Calculated properties

Task: estimate the HSE result for Ru2CoAl4 [R-3m] (+2% uniaxial strain along [11-20]).
Answer: calculated electronic band gap 0.00 eV

Task: estimate the optB88-vdW result for AlSBr [Pmn21].
Answer: calculated electronic band gap 2.70 eV

Q: What does r²SCAN give for BaLuO6I [P312]?
A: The calculated electronic band gap is 2.89 eV.

Task: estimate the HSE result for Cd3ZnSeTe3 [R3m] ((10-10) plane strained biaxially by -1.5%).
Answer: calculated electronic band gap 1.27 eV

Task: estimate the MS-B86bl result for HgZnSeS [Cc].
Answer: calculated electronic band gap 0.50 eV

Q: What does HSE give for ordered In2.5Ga0.5S4 [I-4] (at 8 GPa)?
A: The calculated electronic band gap is 0.00 eV.

Q: What does rVV10 give for WFe4 [I4/mmm]?
A: The calculated electronic band gap is 0.00 eV.

Task: estimate the OFR2 result for MgPo [F-43m].
Answer: calculated electronic band gap 1.49 eV

Task: estimate the HSE06+D3(BJ) result for ordered MoS1.75Se0.25 [Cm].
Answer: calculated electronic band gap 1.20 eV

Task: estimate the HSE result for Hf3Rh6Zn2Ga [Immm].
Answer: calculated electronic band gap 0.00 eV

Task: estimate the GGA-PBEsol result for L10 VPt (+2% (001) biaxial strain, out-of-plane dimension fixed).
Answer: calculated electronic band gap 0.00 eV

Task: estimate the r2SCAN+D3(BJ) result for SnO2 [P6322].
Answer: calculated electronic band gap 2.75 eV
Experimentally, SnO2 (phase not stated) has a band gap of 3.5 eV (before swift heavy ion irradiation).

Q: What does HSE06+D3(BJ) give for HfAuCl6 [P-1]?
A: The calculated electronic band gap is 0.00 eV.

Task: estimate the HSE result for CdZn3S3Se [R3m] (shear strain of +1.5% between the [0001] and [11-20] directions).
Answer: calculated electronic band gap 2.32 eV

Task: estimate the r2SCAN+rVV10+SOC result for KHg2AlS4 [I222].
Answer: calculated electronic band gap 1.84 eV

Task: estimate the r²SCAN result for Ba2CdH6 [P-3m1].
Answer: calculated electronic band gap 1.88 eV

Task: estimate the mTASK result for HfNb3O6 [R-3].
Answer: calculated electronic band gap 1.68 eV

Task: estimate the N12 result for TiWCrC3 [P3m1] (lattice parameters set to TiWTaC3 values).
Answer: calculated electronic band gap 0.00 eV

Task: estimate the HSE result for Hg2Zn3S3Se2 [R3m].
Answer: calculated electronic band gap 0.97 eV

Q: What does HSE give for BaB2HfO6 [R-3] (under uniaxial strain of +1% in the [11-20] direction)?
A: The calculated electronic band gap is 6.61 eV.

Task: estimate the SG4 result for V4TiC4 [I4/m].
Answer: calculated electronic band gap 0.00 eV

Q: What does HSE give for HgSb2Se2Cl2 [C2/m]?
A: The calculated electronic band gap is 1.28 eV.

Q: What does M06-SX give for SbGa3N3As [P3m1]?
A: The calculated electronic band gap is 0.00 eV.

Q: What does HSE give for Cu2AlBSe4 [I-4]?
A: The calculated electronic band gap is 2.65 eV.

Q: What does HSEsol give for perovskite Ti3AlC (+2.25% strain along the [110] axis, no transverse cell relaxation)?
A: The calculated electronic band gap is 0.00 eV.

Q: What does GGA-PBEsol give for Zr4NiCu [Cmmm]?
A: The calculated electronic band gap is 0.00 eV.

Task: estimate the CAM-B3LYP result for ordered Sn0.25Si0.75 [Pmmn] (-4.5% strain along the [010] axis, no transverse cell relaxation).
Answer: calculated electronic band gap 3.40 eV

Task: estimate the DD-r2SCANH result for Sb4O7 [P-1] (lattice parameters set to Bi4O7 values).
Answer: calculated electronic band gap 4.06 eV

Task: estimate the HSE result for PbSnS2 [C2/m].
Answer: calculated electronic band gap 0.20 eV
Measurements on PbSnS2 (Pnma) find an optical gap of 1.05 eV.

Q: What does HSE give for NbWMoMn [Imm2]?
A: The calculated electronic band gap is 0.00 eV.

Task: estimate the HSE result for Zr2Pt2GaSb [I-42d] (at 1 GPa).
Answer: calculated electronic band gap 1.44 eV

Q: What does SCAN give for InPS4 [I-4]?
A: The calculated electronic band gap is 2.89 eV.
As measured, InPS4 (I-4) has a band gap of 3.44 eV.